Simulation summary

PBE predicts that Co3 Ge2 Si1 Ti3 in P-62m, No. 189 has a volume of 13 Å³ per atom.
GLLB-SC gives Bi2 Se1 Te2 in R-3m, No. 166 (-1% biaxial strain in the (0001) plane) a calculated band gap of 0.4 eV. When unstrained Bi2 Se1 Te2 (kawazulite, rhombohedral tetradymite-type, R-3m) is measured, the band gap is 0.3 eV (single crystal, 295 K, infrared reflectance with Kramers-Kronig analysis).
PBE gives Mg3Zn2O5 in R-3m a volume of 10 Å³ per atom.
B3LYP gives Cd2SnGeO6 in R3 a calculated band gap of 2.6 eV.